With DFT-PBEsol, we obtain for PbZrNAs (P3m1) (on the lattice of PbVNAs) a density of states within about 0.2 eV of the Fermi level of 0.378 states/eV per atom and a mean Fermi velocity of 7.559 10⁵ m/s. Calculations on ordered Ta$_{0.5}$Nb$_{0.5}$N (Pmmn) (P = 10 GPa) with r2SCAN+rVV10 yield a density of states within about 0.2 eV of the Fermi level of 0.384 states/eV per atom. Calculations on cubic strontium hafnate (Pm-3m) with B3LYP yield a theoretical smallest direct gap of 6.035 eV. Experimentally, SrHfO3 (Pnma) has a band gap of 6.1 eV (film, spectroscopic ellipsometry). Calculations on NiIrSi$_4$ (P4/mmm) with DFT-PBE yield a volume of 14.5 Å³ per atom. With MACE-MPA-0 (machine-learned potential), we obtain for NbTaCN (R3m) a volume of 11.2 Å³ per atom. Calculations on TaGe$_2$Sb (R3m) with DFT-PBEsol yield an energy of formation of 0.17 eV per atom. With r2SCAN+D4, we obtain for actinium chloride (P6$_3$/m) (remark: doubtful) a hole mass (harmonic mean over directions) of 1.781 m_e. With DFT-PBE, we obtain for MgGeN2 (P3m1) a lattice constant a of 3.243 Å, a lattice constant c of 5.405 Å, a density of 4.213 g/cm³ and a mean distance to the nearest neighbour of 1.892 Å. Experiment gives MgGeN2 (Pna21) a density of 4.41 g/cm³ (X-ray density, X-ray powder diffraction).